First-principles data

[PBEsol] HfTiGe2Si2 [C2], (100) surface, 6.5 Å film: electron work function = 4.2 eV
[r2SCAN] BeCdSeTe [P3m1], Sb_{Se} center, 11.1% Sb substitution: net μ_spin per cell = 0.999 μB, largest on-site spin moment = 0.217 μB
[LDA] VCoSi [F-43m], (110) surface, 7.7 Å film: electron work function = 4.7 eV
[PBE] Zr2CS MAX phase [P63/mmc]: cell volume per atom = 15 Å3/atom [experimental value: volume 15.12 Å³/atom (diffraction)]
[PBEsol+D3] zinc-blende AlSb, (110) surface plane, 13.2-Å-thick slab: ionization energy = 4.9 eV [experimental value: ionisation energy 5.22 eV ((110) face)]
[PBEsol] CdTiBr6, sheet: electron affinity χ = 5.5 eV
[WC] bcc Fe, (001) surface plane, 8.5-Å-thick slab: D(E) averaged from about 0.2 eV below to about 0.2 eV above E_F = 1.261 states/eV per atom, near-E_F spin polarization = -34.28 %, largest on-site spin moment = 2.950 μB
[LDA] WSSe [R3m], sheet, 1-layer slab: energy of cleavage = 0.2 J/m2
[HSE06@PBE] ordered Ge0.5Si0.5C [R3m], (11-20) surface plane, d_slab = 7.9 Å, hydrogen termination: electron affinity χ = 2.3 eV
[r2SCAN] KO3Cl phase II, (11-20) surface plane, 8.6-Å-thick slab: calculated bandgap = 5.9 eV [experimental value: bulk KO3Cl (P21/m): band gap 8.0 eV (reflection and photoemission yield spectra)]
[LDA] In2GaSe3 [Cm] (remark: doubtful: the gap is so narrow that the bands may be crossed or inverted): calculated bandgap = 0.1 eV
[PBEsol] Ca3SiN [Pm-3m]: D(E) averaged from about 0.4 eV below to about 0.4 eV above E_F = 0.699 states/eV per atom, modulus of rigidity (Hill average) = 41.88 GPa, Hill-averaged Young's modulus = 102.6 GPa, elastic constant C11 = 113.0 GPa, elastic constant C12 = 36.71 GPa, elastic constant C44 = 44.54 GPa
[PBE] In2AgSn [P4/mmm]: D(E) averaged from about 0.2 eV below to about 0.2 eV above E_F = 0.441 states/eV per atom
[r2SCAN] orthorhombic PtSi, (100) surface plane, 11.2-Å-thick slab: average nearest-neighbour interatomic distance = 2.386 angstrom, film thickness (nucleus to nucleus) = 10.22 angstrom, minimum nearest-neighbour distance = 2.338 angstrom
[PBEsol] SnSi5 [P3m1], (11-20) surface plane, d_slab = 7.9 Å, hydrogen termination: electron affinity χ = 3.6 eV
[PBE] Si4GeC3 [P-43m] (remark: doubtful): D(E) averaged from about 0.4 eV below to about 0.4 eV above E_F = 0.114 states/eV per atom
[PBE] CoPtNi [Imm2]: magnetic moment = 0.9 μB per atom
[PBE0@PBE] rutile MgF2 [P42/mnm], (001) surface, 9.3 Å film: calculated minimum direct band gap = 9.011 eV [experimental value: bulk MgF2 (P42/mnm): band gap 12.2 eV]
[rev-vdW-DF2] HfZr2In3C6 [Pm] (remark: doubtful: it includes the strain energy of another functional's geometry): mixing enthalpy with respect to P2/m ZrInC2 and P2/m HfInC2 = -1.211 meV/atom
[PET-OMAD-S (machine-learned potential)] In [P63/mmc], (0001) surface plane, 19.4-Å-thick slab: surface energy = 0.4 J/m2 [experimental value: In (I4/mmm): mean surface energy 0.63 J/m² (generally measured just below melting point)]
[r2SCAN] chalcopyrite CuInSe2 [I-42d], (110) surface plane, 4.1-Å-thick slab: electron affinity χ = 3.9 eV [experimental value: CuInSe2 (I-42d): electron affinity 4.58 eV]
[LDA] HfN [Immm]: D(E) averaged from about 0.4 eV below to about 0.4 eV above E_F = 0.290 states/eV per atom
[PBEsol] AlVC2 [P63mc]: lowest zone-center optical phonon frequency (negative if imaginary) = 116.9 cm^-1
[PBEsol] TaWMo2Se8, sheet: average nearest-neighbour interatomic distance = 2.530 angstrom, z_max − z_min of the atomic positions = 3.364 angstrom, a-axis length = 6.609 angstrom, b-axis length = 11.45 angstrom, average nearest-neighbor distance around Ta (CN = 6) = 2.555 angstrom, average nearest-neighbor distance around W (CN = 6) = 2.529 angstrom
[PET-OMat-S (machine-learned potential)] ordered ZnS0.5Se0.5 [R3m]: cell volume per atom = 22 Å3/atom
[MACE-MPA-0 (machine-learned potential)] SrPbCuO3 [Imm2]: cell volume per atom = 15 Å3/atom
[PBE] Al6As5Sb [P3m1], Te_{As} center (site 2 of 5), substituted fraction x = 1/20 (remark: doubtful): substitutional energy = 1.0 eV
[PBEsol] PtAu [P-6m2], (11-20) surface, 9.7 Å film: surface energy = 1.6 J/m2
[PBE] Ca3GaAl2Sb [Imm2], (100) surface, 6.5 Å film: D(E) averaged from about 0.2 eV below to about 0.2 eV above E_F = 0.436 states/eV per atom
[r2SCAN] HfZr2CN2 [P3m1], V_{Hf}^{0} center, vs. pure elements, 24 atoms/cell (remark: doubtful): formation enthalpy = 5.1 eV
[PBE+D3] Li3Al2, (10-11) film, around 11 Å thick, {411} surface in the parent cubic setting, substitutional Zn on the outermost Li sites: D(E) averaged from about 0.2 eV below to about 0.2 eV above E_F = 0.247 states/eV per atom
[PBEsol] ordered Rb0.5Na0.5LiO [Pmn21], (100) surface plane, 5.2-Å-thick slab: average nearest-neighbour interatomic distance = 1.971 angstrom, film thickness (nucleus to nucleus) = 5.810 angstrom, minimum nearest-neighbour distance = 1.725 angstrom